Computed values

r2SCAN predicts that a cobalt-on-iron substitution (Co_Fe) (4-fold site) in B2Fe3 (space group P4/mbm) (substituted fraction x = 1/24) has a lattice parameter a of 5.513 Å, a c lattice constant of 2.898 Å, an average bond length at the dopant site (4 nearest neighbors) of 2.178 Å and a relative change in volume per atom of -0.366 %.
r2SCAN predicts that a gallium-on-cobalt substitution (Ga_Co) (site 1 of 5) in Co5Fe3 (space group P4mm) (substituted fraction x = 1/20) has a lattice parameter a of 2.823 Å, a c lattice constant of 11.41 Å, an average bond length at the dopant site (8 nearest neighbors) of 2.494 Å and a relative change in volume per atom of 0.750 %.
r²SCAN+rVV10 gives Ge2SnTe3 (space group P3m1) a lattice parameter a of 4.257 Å and a c lattice constant of 11.07 Å.
r²SCAN+D3(BJ) gives a lead-on-tin substitution (Pb_Sn) in HfSe8SnZr2 (space group P-3m1) (substituted fraction x = 1/4) a lattice parameter a of 3.799 Å, a c lattice constant of 24.75 Å, an average bond length at the dopant site (6 nearest neighbors) of 2.776 Å and a relative change in volume per atom of 0.435 %.
HSE06 predicts that BaNi2O8V2 (space group R-3) has a lattice parameter a of 5.006 Å and a c lattice constant of 23.01 Å. As measured, BaNi2O8V2 (R-3) has a = 5.029, c = 22.345 Å (diffraction).
r²SCAN+rVV10 predicts that PbSSeSn (space group Cm) has a lattice parameter a of 14.51 Å, a lattice constant b of 4.150 Å and a c lattice constant of 8.775 Å.
PBEsol predicts that a copper-on-nickel substitution (Cu_Ni) (site 1 of 3) in CoFe3Ni3Pt (space group Fmmm) (x_Cu = 16.7%) has a lattice parameter a of 7.092 Å, a lattice constant b of 7.200 Å, a c lattice constant of 14.38 Å, an average bond length at the dopant site (12 nearest neighbors) of 2.539 Å and a relative change in volume per atom of 0.759 %.
HSE06 gives F6HfV (space group Fm-3m) a lattice parameter a of 8.157 Å. In the lab, F6HfV (Fm-3m) shows a = 8.042 Å (diffraction).
r2SCAN gives an iron-on-tungsten substitution (Fe_W) in C3W2Zr2 (space group R-3m) (substituted fraction x = 1/8) a lattice parameter a of 3.171 Å, a c lattice constant of 30.43 Å, an average bond length at the dopant site (3 nearest neighbors) of 2.072 Å and a relative change in volume per atom of -0.366 %.
PBEsol predicts that Li substituting for Cd in Ca5Cu2Cd (space group Fmmm) (1 in 4) has a lattice parameter a of 11.03 Å, a lattice constant b of 11.05 Å, a c lattice constant of 14.57 Å, an average bond length at the dopant site (10 nearest neighbors) of 3.421 Å and a relative change in volume per atom of 0.769 %.
r2SCAN gives Fe3NiSi4 (space group R3) a lattice parameter a of 6.237 Å and a c lattice constant of 7.702 Å.
PBEsol gives IrCoNiAl3 (space group P3m1) a lattice parameter a of 4.104 Å and a c lattice constant of 5.042 Å.
r²SCAN+D3(BJ) predicts that SiSe (space group Cmc21) has a lattice parameter a of 3.503 Å, a lattice constant b of 14.03 Å, a c lattice constant of 3.962 Å, a calculated density of 3.652 g cm⁻³, a mean distance to the closest neighbouring atom of 2.298 Å and an average interlayer distance d of 7.015 Å.
r2SCAN gives CdZnO2 (space group Cm) a lattice parameter a of 22.77 Å, a lattice constant b of 3.381 Å and a c lattice constant of 5.974 Å.
r2SCAN gives Ba2SrCa (space group F-43m) a lattice parameter a of 9.651 Å, a calculated density of 2.973 g cm⁻³, a mean distance to the closest neighbouring atom of 4.179 Å and a shortest interatomic distance of 4.179 Å.
r2SCAN predicts that an aluminum-on-palladium substitution (Al_Pd) in C11b PdTi2 (substituted fraction x = 1/9) has a lattice parameter a of 3.086 Å, a c lattice constant of 10.12 Å, an average bond length at the dopant site (8 nearest neighbors) of 2.775 Å and a relative change in volume per atom of 0.776 %.
r2SCAN gives a cadmium-on-calcium substitution (Cd_Ca) (site 3 of 3) in 5H-AlCaSi (space group P-6m2) (substituted fraction x = 1/15) a lattice parameter a of 4.180 Å, a c lattice constant of 22.01 Å, an average bond length at the dopant site (12 nearest neighbors) of 3.230 Å and a relative change in volume per atom of -0.035 %.
r2SCAN gives CdO (space group Pm-3n) a lattice parameter a of 6.245 Å.
r2SCAN gives a lithium-on-gallium substitution (Li_Ga) in Cu7GaSi2 (space group I4/mmm) (substituted fraction x = 1/5) a lattice parameter a of 3.979 Å, a c lattice constant of 16.55 Å, an average bond length at the dopant site (12 nearest neighbors) of 2.651 Å and a relative change in volume per atom of -0.185 %.
r2SCAN predicts that a phosphorus-on-arsenic substitution (P_As) (next to 2 Al and 2 B) in Al2As3B (space group Imm2) (substituted fraction x = 1/27) has a lattice parameter a of 3.761 Å, a lattice constant b of 11.41 Å, a c lattice constant of 5.457 Å, an average bond length at the dopant site (4 nearest neighbors) of 2.261 Å and a relative change in volume per atom of -0.475 %.
r2SCAN gives an oxygen-on-nitrogen substitution (O_N) (site 2 of 2) in Mo4N3 (space group Imm2) (x_O = 11.1%) a lattice parameter a of 2.848 Å, a lattice constant b of 7.113 Å, a c lattice constant of 7.541 Å, an average bond length at the dopant site (6 nearest neighbors) of 2.249 Å and a relative change in volume per atom of 0.602 %.
r2SCAN gives InNTi2 MAX phase a lattice parameter a of 3.070 Å, a c lattice constant of 14.01 Å, a calculated density of 6.519 g cm⁻³, a mean distance to the closest neighbouring atom of 2.314 Å and a shortest interatomic distance of 2.095 Å. Measurements on InNTi2 (P63/mmc) find a = 3.074, c = 13.975 Å (powder XRD) and a density of 6.54 g/cm³ (hexagonal, X-ray density).
r2SCAN gives AuCu3In (space group Imma) a lattice parameter a of 4.121 Å, a lattice constant b of 5.565 Å, a c lattice constant of 12.78 Å, a calculated density of 11.39 g cm⁻³, a mean distance to the closest neighbouring atom of 2.576 Å and a shortest interatomic distance of 2.470 Å.
PBEsol gives InGa2B2Sb5 (space group Cm) a lattice parameter a of 7.096 Å, a lattice constant b of 4.097 Å and a c lattice constant of 17.44 Å.